rutile FeF2 (P42/mnm) by r²SCAN -> volume 12.0 Å³ per atom [experiment: volume = 12.17 Å³/atom (diffraction)]
Ga2TeSe (R3m) by LDA -> volume 26.5 Å³ per atom